MoGeSi [Imm2], on the lattice of TiGeSi; WC; calculated band gap: 0.00 eV
cubic TaRh2Cu [Fm-3m]; r²SCAN; calculated band gap: 0.00 eV
In5N3P2 [R-3m]; PBEsol; lowest optical phonon at the zone centre (negative if imaginary): 60.46 cm⁻¹
orthorhombic cobalt monogermanide [Pnma]; HSE06; formation energy: 0.06 eV/atom
trigonal ZrSn2S5Se [P3m1], -1.6% equibiaxial strain in (0001); SCAN+rVV10; mean in-plane stress, positive in tension: -2.766 GPa
tetragonal In2B3N5 [I-4m2], at 2 GPa; PBEsol; volume: 8.9 Å³/atom
laitakarite (Bi4Se3); GFN1-xTB (tight binding); volume: 27.5 Å³/atom [measured: volume = 30.08 Å³/atom (diffraction)]
cubic Ac4SeS3Cl4 [P-43m]; EV93 (remark: doubtful); hole mass (harmonic mean over directions): 1.582 m_e